First-principles data

r2SCAN+rVV10 gives Ba2Cd3Bi4 (space group Cmce) a formation energy of -0.60 eV per atom.
r²SCAN gives tetragonal V3Tc2 (space group #123) a volume of 13.5 Å³ per atom.
r2SCAN+rVV10 gives rhombohedral CsInO2 (space group #166) a net magnetic moment of 0.00 μB per atom.
r2SCAN+rVV10 gives orthorhombic GaTeF (space group #58) a volume of 22.9 Å³ per atom.
HSE06+D3 predicts that tetragonal ThP2S6 (space group #84) has a computed band gap of 3.57 eV.
PET-MAD, anharmonic (SCPH), on a structure that the potential relaxed and DFT didn't predicts that orthorhombic ZnGeN2 (space group #33) (temperature: 300) has a lowest static frequency in the superlattice at 300 K by SCPH in a learned potential of 95 cm⁻¹, a static frequency of the softest mode that doubles the cell at 300 K by SCPH in a learned potential of 95 cm⁻¹, an anharmonicity σ, with zero-point motion, at 300 K by SCPH in a learned potential of 0.19, a vibrational free energy at 300 K by SCPH in a learned potential of 54.1 meV per atom, a temperature from which it is stable by SCPH in a learned potential of 0.0 K and an anharmonicity σ, without zero-point motion, at 300 K by SCPH in a learned potential of 0.16.
r²SCAN gives tetragonal Th3In (space group #91) a formation energy of -0.13 eV per atom.
vdW-DF3-opt2 gives PClO3 (space group P21) a density of 2.47 g/cm³.
r²SCAN gives cubic BaSn (space group #221) a formation energy of -0.62 eV per atom.
r²SCAN predicts that hexagonal La3RhIr2Sn3 (space group #189) has a volume of 23.0 Å³ per atom.
HSE06+D3 predicts that monoclinic ICl (space group #14) has a volume of 33.2 Å³ per atom. Experiment gives it a volume of 35.72 Å³/atom (diffraction).
HSE predicts that hexagonal CsLiTe (space group #194) has a volume of 37.7 Å³ per atom.
QSGW with the vertex predicts that Rb2PtI6 (space group Fm-3m) has a band gap by QSGW with the vertex of 1.84 eV and a least direct gap by QSGW with the vertex of 1.84 eV. As measured, it has a band gap of 1.33 eV (powder).
r²SCAN gives monoclinic SrC2 a density of 3.21 g/cm³ and a cohesive energy of 5.82 eV/atom. When SrC2 (I4/mmm) is measured, the density is 3.19 g/cm³ (pycnometry).
r2SCAN+rVV10 gives monoclinic NbOF3 (space group #8) a static dielectric constant of 15.7.
r²SCAN gives monoclinic Sc4Se4S (space group #12) a volume of 21.6 Å³ per atom.